Simulation summary

Crystal	Space group	Case	Method	Remark	Result	observed
ScBN2	P3m1	-	HSEsol	-	computed band gap E_g 3.22 eV	-
Co2TiAl4	Cm, No. 8	-2.25% uniaxial strain along [001]	LDA	-	volume per atom 12.7 Å3/atom	-
Fe5Co4Ni	P4/mmm	on the lattice of Fe5Co4Pt	LDA	-	electronic density of states near the Fermi level (within about 0.2 eV) 1.008 states/eV per atom; spin polarization near E_F -65.37 %; largest on-site spin moment 2.656 μ_B	-
Sc2AsPO8	I-4m2, No. 119	+1.5% biaxial strain in the (001) plane	B3LYP	-	computed band gap E_g 6.40 eV	-
NiCoSi4	R-3m	-	PET-OMat-S (machine-learned potential)	-	formation energy from the elements -0.43 eV/atom	-
MgAgB2	P-6m2	at 6 GPa	PBE+D4	-	electronic density of states near the Fermi level (within about 0.2 eV) 0.247 states/eV per atom; mean carrier speed at the Fermi energy 8.295 10⁵ m/s	-
PbSnPBi	R3m, No. 160	-	LDA	-	electronic density of states near the Fermi level (within about 0.2 eV) 0.363 states/eV per atom; mean carrier speed at the Fermi energy 6.986 10⁵ m/s	-
HfW2VN2	P4mm, No. 99	at 2 GPa	PBE	-	electronic density of states near the Fermi level (within about 0.2 eV) 0.404 states/eV per atom	-
Hf4C3N	R-3m, No. 166	+1% biaxial strain in the (0001) plane, other dimensions held	PBE	-	average distance from each atom to its closest neighbor 2.300 Å; shortest C nearest-neighbour distance 2.275 Å; longest C–neighbour distance in the first coordination sphere 2.369 Å	-
Bi2RuFeO6	C2/m, No. 12	-	PBEsol	-	formation energy from the elements -1.03 eV/atom	-
ordered WS0.5Se1.5	Pmn2_1, No. 31	-1.5% biaxial strain in the (001) plane	PBE+D3(BJ)	-	computed smallest direct gap 1.038 eV	-
TaWS4	-	two-dimensional crystal, +4.5% uniaxial strain along a shortest lattice vector	PBEsol	-	electronic density of states near the Fermi level (within about 0.2 eV) 0.388 states/eV per atom	-
MgAg6Cl8	Fm-3m, No. 225	+1.6% biaxial strain in the (110) plane, other dimensions held	PBEsol	-	E_strain 2.980 meV per atom; mean in-plane stress σ_∥ (positive = tensile) 1.439 GPa	-
HgP4	P2_1/c, No. 14	-	HSE06	-	computed smallest direct gap 1.296 eV	-
HfSSe	P2/m, No. 10	+1.5% biaxial strain in the (100) plane	PBE+D3(BJ)	-	longest Se–neighbour distance in the first coordination sphere 2.672 Å; ε_zz (z normal to the (100) plane) -0.602 %	-
AuBiAsBr	R3m	-0.8% uniaxial strain along [1-100]	PBE+D3(BJ)	-	volume per atom 27.0 Å3/atom	-
zinc-blende GaP	F-43m	-	PBE+D3	-	shear modulus (VRH average) 49.37 GPa; Hill-averaged Young's modulus 123.5 GPa; single-crystal elastic constant C11 127.9 GPa; single-crystal elastic constant C12 59.72 GPa; single-crystal elastic constant C44 63.28 GPa	shear modulus = 56.5 GPa, Young's modulus = 142 GPa, C11 = 141.2 GPa (cubic ZnS structure), C12 = 62.03 GPa (zinc blende, 300 K), C44 = 70.3 GPa (cubic)
Co4Al3Si	R3, No. 146	+1.6% biaxial strain in the (0001) plane, other dimensions held	SevenNet-l3i5 (machine-learned potential)	-	E_strain 7.535 meV per atom; mean in-plane stress σ_∥ (positive = tensile) 6.073 GPa	-
4H-SiC	-	-0.8% biaxial strain in the (11-20) plane	PBE	-	hole effective mass (harmonic mean over directions) 0.652 m_e	unstrained SiC (4H, P63mc): hole mass = 1 m_e (300 K)
CuIn2Sn2	C2/c, No. 15	-	PBE	doubtful: it includes the strain energy of another functional's geometry	formation energy from the elements 0.03 eV/atom	-
ordered InTe0.25Se0.375S0.375	P3m1, No. 156	-	PBE0	-	computed band gap E_g 1.50 eV	-
Fe3PtPd2	P4/mmm	-	LDA (VWN)	-	total magnetic moment per atom 1.62 μ_B/atom	-
Ni3Fe	C2/m, No. 12	-	PBE	-	volume per atom 11.1 Å3/atom	Ni3Fe (Pm-3m): volume = 11.14 Å³/atom (diffraction)
rock-salt RbCl	Fm-3m	-	GW (G₀W₀@LDA)	-	computed smallest direct gap 7.711 eV	band gap = 8.3 eV
PbCaTi2O6	P4/mmm	-	PBE	-	computed band gap E_g 1.90 eV	-
Al3As3N8	Pm, No. 6	-	rev-vdW-DF2	doubtful	hole effective mass (harmonic mean over directions) 1.644 m_e	-
CuMgS2	P-6m2, No. 187	-	PBE+D3(BJ)	-	electronic density of states near the Fermi level (within about 0.4 eV) 0.465 states/eV per atom	-
HfNb2Mo3N6	P3m1, No. 156	-	r2SCAN	-	volume per atom 10.6 Å3/atom	-
Fe3Ge	Fm-3m, No. 225	-	r2SCAN	doubtful	electronic density of states near the Fermi level (within about 0.2 eV) 0.696 states/eV per atom	-
Fe2CoNi	Amm2, No. 38	-	MACE-MPA-0 (machine-learned potential)	doubtful: it relaxed to a cell whose proportions differ from the given one's by over 8%; without LO-TO splitting	top zone-centre optical mode 228 cm⁻¹	-
Fe21In2B6	Fm-3m, No. 225	-	PBE	-	formation energy from the elements -0.14 eV/atom	-
CO2	I-4m2	-	r2SCAN+D3(BJ)	doubtful: it includes the strain energy of another functional's geometry	formation energy from the elements -1.00 eV/atom	-